Simulation summary

1. hexagonal AgYO2 (space group No. 194): DFT (PBEsol) K0 117 GPa
2. rock-salt YSe, +1% biaxial strain in the (001) plane: PET-MAD-S 1.6 (machine-learned potential) V/N 24.3 Å³ per atom [experiment: unstrained YSe (Fm-3m): volume 23.19 Å³/atom (diffraction)]
3. half-Heusler FeTaSb: WC lowest optical-branch frequency at the BZ center (negative for an imaginary mode) 183.0 1/cm
4. CsCl-type YAu: DFT (PBE) V/N 23.4 Å³ per atom [experiment: volume 22.54 Å³/atom (diffraction)]
5. Pd, -1% biaxial strain in the (001) plane: DFT (PBEsol) ρλ perpendicular to the c-axis 3.978 10⁻¹⁶ Ω m², ρ × λ parallel to the c axis 3.991 10⁻¹⁶ Ω m², strain energy per atom 1.557 meV atom⁻¹, mean in-plane normal stress in the tension-positive convention -1.702 GPa
6. NbIr2Al (space group P4/mmm): DFT (PBEsol) K0 269 GPa
7. beta-Sn (space group I41/amd), at 3 GPa: DFT (PBEsol) (remark: without LO-TO splitting) top zone-centre optical mode 146 1/cm [experiment: Sn (β-Sn, I41/amd) at ambient pressure: highest zone-centre phonon 132.5 cm⁻¹ (Γ5 mode, neutron scattering)]
8. tetragonal W2Nb (space group No. 139): DFT-LDA V/N 15.8 Å³ per atom
9. tetragonal IrLaSi3 (space group No. 107), -2% biaxial strain in the (001) plane: DFT (PBE) V/N 17.8 Å³ per atom [experiment: unstrained IrLaSi3 (I4mm): volume 18.04 Å³/atom (diffraction)]
10. tetragonal Ir2AgNi (space group No. 123), on the lattice of NiAgCu2: DFT (PBEsol) average nearest-neighbour interatomic distance 2.583 angstrom, mean distance d_avg of the 12 nearest atoms from the Ir site 2.598 angstrom
11. trigonal Cu3Pt2 (space group No. 164): PET-OMAD-S (machine-learned potential) lowest optical-branch frequency at the BZ center (negative for an imaginary mode) 84.87 1/cm
12. alpha-KHF2 (space group I4/mcm), at 4 GPa: DFT (PBEsol) GH 19.33 GPa, VRH Young's modulus 51.33 GPa, single-crystal elastic constant C11 77.44 GPa, single-crystal elastic constant C12 44.27 GPa, single-crystal elastic constant C13 34.95 GPa
13. AlB2-type HfB2: DFT-LDA V/N 9.6 Å³ per atom [experiment: volume 9.90 Å³/atom (diffraction)]
14. rock-salt ZrN (space group Fm-3m), -0.75% biaxial strain in the (001) plane: r2SCAN meta-GGA computed energy band gap 0.00 eV [experiment: unstrained ZrN (NaCl type, Fm-3m): band gap 0 eV (a metal, no gap)]
15. fluorite-type ScH2: r2SCAN meta-GGA bulk resistivity at room temperature 15.0 μΩ-cm
16. trigonal Zr2CB (space group No. 164), on the lattice of Zr2CN: r2SCAN meta-GGA N(E) within ~0.2 eV of EF 0.452 states/eV per atom, mean Fermi velocity ⟨vF⟩ 4.577 10⁵ m/s, unscreened plasma energy averaged over polarisation directions 4.829 eV, ωp (basal plane) 3.681 eV, c-axis unscreened plasma energy 6.547 eV, bulk resistivity × MFP, directional mean 11.50 10⁻¹⁶ Ω m²
17. Al2ZnO4 spinel (space group No. 227): DFT (PBEsol) E_f -2.74 eV per atom [experiment: formation enthalpy -2071.1 kJ/mol (cubic, 298 K)]
18. epsilon-Ti2N, +2.4% uniaxial strain along [110]: DFT (PBEsol) average strain perpendicular to the loading direction -0.440 %
19. w-BN, +1.6% biaxial strain in the (11-20) plane: GW (G₀W₀@PBEsol) computed energy band gap 6.65 eV [experiment: unstrained BN (P63/mmc): optical gap 5.96 eV (deep-UV photoluminescence)]
20. trigonal ZrNb2CN2 (space group No. 156): PET-OMat-S (machine-learned potential) V/N 11.6 Å³ per atom
21. hexagonal MoTa2N3 (space group No. 174): r2SCAN meta-GGA lowest optical-branch frequency at the BZ center (negative for an imaginary mode) 141.5 1/cm
22. TiCu2Al (space group Fm-3m), at 4 GPa: PET-OMAD-S (machine-learned potential) longitudinal wave velocity of the polycrystalline aggregate 5.849 km s⁻¹, transverse wave speed cT in a polycrystalline solid 2.912 km s⁻¹, Debye temperature derived from elastic moduli 415.4 K
23. Al2Cu (space group P-3m1): DFT (PBEsol) (remark: without LO-TO splitting) top zone-centre optical mode 348 1/cm
24. SnSi3 (space group P3m1), on the lattice of GeSi3: DFT (PBE) N(E) within ~0.2 eV of EF 0.117 states/eV per atom
25. LiZnP (space group F-43m): PET-OMAD-S (machine-learned potential) GH 54.09 GPa, VRH Young's modulus 128.3 GPa, single-crystal elastic constant C11 130.5 GPa, single-crystal elastic constant C12 36.93 GPa, single-crystal elastic constant C44 59.58 GPa, isotropic Poisson ratio (VRH) 0.186
26. cubic SrF2 (space group No. 225): HSE06@PBE computed energy band gap 9.10 eV
27. cubic W3Nb (space group No. 221), on the lattice of NbIr3: DFT-LDA N(E) within ~0.2 eV of EF 1.236 states/eV per atom, mean Fermi velocity ⟨vF⟩ 4.226 10⁵ m/s
28. GeSi3 (space group P-4m2), +1.2% biaxial strain in the (110) plane: Tersoff (force field) V/N 20.9 Å³ per atom
29. zinc-blende CdSe (space group F-43m), +2.4% biaxial strain in the (001) plane: DFT (PBEsol) strain energy per atom 3.880 meV atom⁻¹, mean in-plane normal stress in the tension-positive convention 0.967 GPa
30. MgHgS2 (space group P-4m2), +2% biaxial strain in the (001) plane: DFT (PBEsol) out-of-plane strain normal to (001) -3.245 %
31. AlAs: DFT (PBEsol) electron effective mass 0.31 m₀ [experiment: electron mass 0.71 m_e (density-of-states, X minimum)]
32. Ga4PN3 (space group P-43m): PET-OMAD-S (machine-learned potential) V/N 13.3 Å³ per atom